Calculated properties

At the DFT (r2SCAN) level, SnGe₂SiTe₈ (P4̄, #81) (remark: doubtful: it relaxed to a cell whose proportions differ from the given one's by over 8%) shows a softest optical mode frequency at q = 0 (negative if unstable) of 27.59 cm^-1, a mean electronic dielectric constant ε∞ of 8.653 and a direction-averaged n(0) of 2.942.

At the GAM level, Ag₄TiTe₄ (I4̄2m, #121) shows a softest optical mode frequency at q = 0 (negative if unstable) of 27.37 cm^-1.

At the DFT (PBEsol) level, AgSnP (R3m, #160) shows a theoretical min. direct gap of 1.445 eV.

In the lab, BaMoO4 (I41/a) shows a volume of 16.67 Å³/atom (298 K, diffraction). According to DFT (LDA), tetragonal BaMoO₄ has an atomic volume of 15.7 A^3/atom.

According to HSE12s+SOC, Ta₂Se₃ (P2₁/m, #11) (+2.4% biaxial strain in (100), no Poisson relaxation) has a mean density of states in a window of roughly ±0.2 eV centred on EF of 0.291 states/eV per atom.

At the DFT (PBEsol) level, ZrNbRu2 (Fm-3m) (remark: doubtful: two programs disagree under PBEsol) shows a λe-ph of 0.787.

At the vdW-DF-C09 level, La3YS8 (P1) shows a hole effective mass (harmonic mean over directions) of 0.807 m0.

According to EAM (force field), Fe₇Ni (R3̄m, #166) has a softest optical mode frequency at q = 0 (negative if unstable) of 135.1 cm^-1.

At the r2SCAN+D3(BJ) level, Ca2In2S5 (P-3m1) (-0.8% biaxial strain in the (0001) plane) shows an atomic volume of 24.6 A^3/atom.

At the r2SCAN+D3(BJ) level, KSi (P3m1, #156) shows a mean density of states in a window of roughly ±0.2 eV centred on EF of 0.299 states/eV per atom and an average Fermi velocity of 3.441 10⁵ m/s.

At the vdW-DF2 level, Ba₂SrRuO₆ (I4/m, #87) (-1.5% biaxial strain in (001), no Poisson relaxation) (remark: not the ground state) shows a net magnetization of 0.20 μ_B/atom.

According to HISS+SOC, Be3Hg2ZnS6 (P3m1) has a theoretical min. direct gap of 1.802 eV and a hole effective mass (harmonic mean over directions) of 0.760 m0.

At the MS2 level, LuHfZr2N (P4/mmm) shows a theoretical Eg of 0.00 eV.

At the DFT (LDA) level, SnMgSe₂ (P6₃mc, #186) shows an atomic volume of 26.8 A^3/atom.

According to MACE-MPA-0 (machine-learned potential), AlB₂ (P6/mmm, #191) has a softest optical mode frequency at q = 0 (negative if unstable) of 245.0 cm^-1.

At the hybrid DFT (HSE06) level, Sr₂CdAsSb (Cmc2₁, #36) shows a longest Cd–neighbour distance in the first coordination sphere of 3.016 Å.

At the hybrid DFT (HSE06) level, La₅LuBi₂O₆ (Cm, #8) shows a hole effective mass (harmonic mean over directions) of 0.319 m0 and a ΔE_mix vs. C2/m La₃BiO₃ and C2/m Lu₃BiO₃ of 41.06 meV atom⁻¹.

At the AK13 level, NaYLuF₇ (Amm2, #38) shows a mean electronic dielectric constant ε∞ of 1.918 and a direction-averaged n(0) of 1.385.

According to LDA+SOC, FrNbN₂ (Fd3̄m, #227) has a formation energy of -0.98 eV/atom.

At the DFT (LDA) level, Ga₄B₃P₇ (R3m, #160) shows a theoretical min. direct gap of 1.010 eV.

At the r2SCAN+rVV10 level, SnI₂ (R3̄m, #166) (remark: without LO-TO splitting) shows a highest optical phonon frequency at Γ of 139 cm^-1.

According to DFT (PBEsol), SrSbBiO6 (P312) (-3% uniaxial strain along [11-20]) (remark: without LO-TO splitting) has a highest optical phonon frequency at Γ of 624 cm^-1.

According to hybrid DFT (HSE06), Cd₃HgZn₂Te₆ (Cm, #8) (ε_biax = +3% in the (100) plane) has an atomic volume of 33.8 A^3/atom.

At the DFT (PBEsol) level, CoNiTe₂O₂ (P4mm, #99) (+2.4% biaxial strain in (001), no Poisson relaxation) shows a net magnetization of 0.14 μ_B/atom.

According to PET-OMat-S (machine-learned potential), Hf₂Mn (I4/mmm, #139) has a GH of 27.12 GPa, an E_VRH of 75.47 GPa, a single-crystal elastic constant C11 of 228.7 GPa, a single-crystal elastic constant C12 of 69.90 GPa, a single-crystal elastic constant C13 of 76.13 GPa and a single-crystal elastic constant C33 of 156.2 GPa.

According to hybrid DFT (HSE06), LiRbKSb (F4̄3m, #216) has a CBM effective mass of 0.11 m0.

According to DFT (PBEsol), YTi₂Al₆ (P6/mmm, #191) (same cell size and shape as YSc₂Al₆) has a mean density of states in a window of roughly ±0.2 eV centred on EF of 0.533 states/eV per atom.

According to DFT (PBEsol), Ga₃N₂As (P3m1, #156) has a softest optical mode frequency at q = 0 (negative if unstable) of 36.40 cm^-1.

According to DFT (LDA), Mn₄S₃Se (Cm, #8) (remark: not the ground state; doubtful: it includes the strain energy of another functional's geometry) has a formation energy of 0.00 eV/atom.

At the vdW-DF2 level, Mg₂La₂Cu₂Si₃Ge (C2, #5) (same cell size and shape as Mg₂La₂Ag₂Si₃Ge) shows a mean density of states in a window of roughly ±0.2 eV centred on EF of 0.519 states/eV per atom.

At the SCAN+rVV10 level, Ag₂MgHgF₆ (R3, #146) (same cell size and shape as Na₂MgHgF₆) shows a theoretical Eg of 1.39 eV.

Measurements on unstrained VCoSi (Pnma) find a volume of 12.23 Å³/atom (293 K, diffraction). At the MS2 level, VCoSi (F4̄3m, #216) (ε_biax = +1.6% in the (001) plane) shows an atomic volume of 13.3 A^3/atom.